Calculations on Cu2MoSe4 (space group I-42m, tetragonal) with HSE06 hybrid DFT yield a calculated band gap of 1.5 eV.
Calculations on LiMnVO5 (space group C2) with r2SCAN+U yield a largest atomic moment of 2.50 μB, a magnetisation of 0.00 T and a lead of parallel spins over the best other order of -9 meV per magnetic atom.
With r2SCAN+rVV10, we obtain for BaSn(BO3)2 (space group R-3, rhombohedral) a net magnetic moment of 0.0 μB per atom.
With DFT (PBE), we obtain for CsAg (space group Fm-3m) a volume of 58 Å³ per atom.
Calculations on BeCrCl4 (space group P42/mcm, tetragonal) with r2SCAN+U yield a largest atomic moment of 3.41 μB, a magnetisation of 0.00 T and a lead of parallel spins over the best other order of -1 meV per magnetic atom.
Calculations on BiIrSe2S (space group Pnma) with HSE06 hybrid DFT yield a calculated band gap of 1.0 eV.
With r2SCAN meta-GGA, we obtain for Cs3Co2O5 (space group C2/m, monoclinic) a net magnetic moment of 0.0 μB per atom.
With r2SCAN meta-GGA, we obtain for Ni3Pt3Ge2Si (space group P-62m, hexagonal) (spin-paired calculation) a formation energy of -0.5 eV per atom.
Calculations on Li4CoO5 (space group P63/mmc) with r2SCAN+U yield a net magnetic moment of 0.0 μB per atom.
Calculations on Rb5Au3O2 (space group Pbam) with DFT (PBE) yield a calculated least direct gap of 0.88 eV.
With an optimally tuned hybrid (PBE-based), we obtain for RbTaF6 (rubidium hexafluorotantalate) (space group R-3, rhombohedral) a tuned share of exact exchange at short range of 42.3 % and a spread of the Wannier function that it's tuned on of 0.65 Å².
Calculations on Pd3Se2S4 (space group P-1) with r2SCAN meta-GGA yield a mass that the first step takes up as O2 of 10.6 %.
With r2SCAN+U, we obtain for CrF3 (chromium(III) fluoride) (space group R-3c, rhombohedral) a calculated least direct gap of 3.56 eV.
Calculations on CoGeO3 (cobalt metagermanate) (space group Fdd2, orthorhombic) with r2SCAN+U yield a net magnetic moment of 0.0 μB per atom.
With r2SCAN+rVV10, we obtain for MnIr2Se4 (space group Fd-3m, cubic) a density of 8.62 g/cm³, an energy above competing phases of 43 meV/atom and a cohesive energy of 4.70 eV/atom.
With r2SCAN meta-GGA, we obtain for UGa2 (space group P6/mmm) a largest atomic moment of 2.56 μB, a magnetisation of 0.00 T, a size of the spin polarisation at Fermi level of 0.0 % and a lead of parallel spins over the best other order of -93 meV per magnetic atom. When UGa2 (P6/mmm) is measured, the ordered moment is 3 μB (for U, neutron diffraction) and the saturation moment per atom is 0.98 μB (single crystal, 2 K, SQUID magnetometry).
Calculations on NaPt2RhO6 (space group R3, rhombohedral) with r2SCAN meta-GGA yield a density of 7.30 g/cm³, an energy above competing phases of 34 meV/atom and a cohesive energy of 4.41 eV/atom.
Calculations on RbAgHgTe2 (space group I-4m2, tetragonal) with HSEsol yield a formation energy of -0.5 eV per atom.
With r2SCAN meta-GGA, we obtain for Na3MgNbO5 (space group P2/c, monoclinic) a volume of 11 Å³ per atom.
Calculations on LiHgVO4 (space group Imma) with r2SCAN+rVV10 yield an electron self-trapping energy of 0.05 eV and a depth of the self-trapped electron's level of 0.65 eV.
With r2SCAN meta-GGA, we obtain for Ta2VO6(AsO4) (space group Cm, monoclinic) a net magnetic moment of 0.0 μB per atom.
With r2SCAN meta-GGA, we obtain for Mn6CoAl3 (space group R-3m, rhombohedral) a formation energy of -0.2 eV per atom.
Calculations on KDyS2 (space group R-3m) with HSE06 hybrid DFT (remark: 4f levels left out) yield a calculated band gap of 3.1 eV.
Calculations on Mn3SiN4 (space group P-43m) with r2SCAN meta-GGA (remark: the magnetic order is undecided) yield a net magnetic moment of 0.4 μB per atom.
Calculations on ZrO2 (space group P42/nmc) with r2SCAN meta-GGA yield a static dielectric constant of 56. Experiment gives it a static permittivity of 26 (tetragonal, ceramic, 298 K, at 100 kHz).
With r2SCAN meta-GGA, we obtain for Be2Ti2N3 (space group R-3m, rhombohedral) a density of 4.50 g/cm³, an energy above competing phases of 108 meV/atom, a cohesive energy of 5.92 eV/atom and a states at Fermi level of 0.20 per eV per atom.
With HSEsol, we obtain for K7I5 (space group C2/m) a volume of 48 Å³ per atom.
With r2SCAN meta-GGA, we obtain for Zr6SnSi (space group Pm-3) a net magnetic moment of 0.2 μB per atom.
With r2SCAN+U, we obtain for FeCrTeO6 (space group P-421m, tetragonal) a volume of 11 Å³ per atom.
Calculations on LiAgO2 (space group C2/m, monoclinic) with r2SCAN+rVV10 yield a volume of 11 Å³ per atom.
Calculations on HfVAl (space group Cm) with r2SCAN meta-GGA yield a volume of 17 Å³ per atom.
With r2SCAN+rVV10, we obtain for Lu2TeO6 (lutetium tellurate) (space group P321, trigonal) a volume of 13 Å³ per atom.